DFT results

r2SCAN gives RbF·H2O in Pnma an elastic constant (C44) of 7.9 GPa, an elastic constant (C55) of 14.9 GPa and an elastic constant (C66) of 6.2 GPa.
r2SCAN predicts that EuAuSn in Imm2 has a volume of 25.3 Å³ per atom. Experimentally, it has a volume of 25.10 Å³/atom (diffraction).
r²SCAN+rVV10 predicts that C12H8CoN4O2 in P21/c has a bulk over shear modulus of 1.97, a longitudinal sound speed of 4.99 km/s, a transverse sound speed of 2.75 km/s, a mean sound speed of 3.06 km/s, a Debye temperature of 420 K and a minimum lattice thermal conductivity of 1.2 W/(m K).
r²SCAN+rVV10 predicts that TlYIn2Br6 in R3 has a nearest neighbours (Y–Br) of 2.78 Å, a nearest neighbours (Tl–Br) of 3.18 Å and a nearest neighbours (In–Br) of 3.19 Å.
HSE06 predicts that LiAgO in I4/mmm has a calculated least direct gap of 3.03 eV and a calculated band gap with spin-orbit coupling of 2.39 eV.
r²SCAN+U gives MnIn2SnO6 in R3 a bulk modulus of 167 GPa.
r2SCAN gives TaPd6Pt in I4/mmm a reflectance (450 nm) of 60 %, a reflectance (550 nm) of 62 %, a reflectance (633 nm) of 66 % and a reflectance (650 nm) of 67 %.
r2SCAN predicts that Er2Ru3Si5 in Ibam has a states at the Fermi level of 0.15 per eV per atom.
r²SCAN shifted to the HSE06 gap gives BaIrF6 in R-3 a refractive index at long wavelengths of 1.67, an electronic permittivity of 2.80, a refractive index at 589 nm of 1.75, a birefringence at long wavelengths of 0.072, a birefringence at 589 nm of 0.107 and an onset of direct absorption at 1 per μm of 2.24 eV.
r²SCAN+rVV10 predicts that Sm2TmIn3Te6 in C2/m has a formation energy of -1.14 eV per atom.
r2SCAN gives ordered In0.75Al0.25P in P-43m a gap slope with pressure of 89.7 meV/GPa, a calculated gap slope with log volume of -6.61 eV, a calculated least direct gap slope with log volume of -6.61 eV and a hydrostatic bulk modulus of 73.7 GPa.
r2SCAN predicts that MnRh4Zn2Sn in P4/mmm has an electrons per atom (filled shells, Mn 3d) of 5.5, a band centre from the Fermi level (filled shells, Mn 3d) of -2.78 eV, an electrons per atom (filled shells, Rh 4d) of 8.6, a band centre from the Fermi level (filled shells, Rh 4d) of -2.41 eV, an electrons per atom (filled shells, Zn 3d) of 10 and a band centre from the Fermi level (filled shells, Zn 3d) of -7.07 eV.
r2SCAN predicts that Ta6FeAs2 in P-62m has an electrons per atom (filled shells, As 4p) of 3.6 and a band centre from the Fermi level (filled shells, As 4p) of -5.45 eV.
r²SCAN+U predicts that K3Co2F7 in C2 has a mean Bader basin volume (K) of 18.6 Å³, a mean Bader basin volume (Co) of 8.8 Å³ and a mean Bader basin volume (F) of 14.3 Å³.
r²SCAN+U gives MgTiMo(PO4)3 in R3c an electron density of states mass of 23 m_e, an effective density of conduction states at 300 K of 2.8e+21 per cm³, a distance to the next conduction band of its spin of 0.00 eV, a distance to the conduction bottom of the other spin of 0.05 eV, a hole mass of 6.8 m_e and a hole density of states mass of 7.0 m_e.
r²SCAN+rVV10 gives C18H12FeN5O3 in P2_1 an other spins edge below the valence band top of 0.36 eV and an other spins edge above the conduction band bottom of 0.16 eV.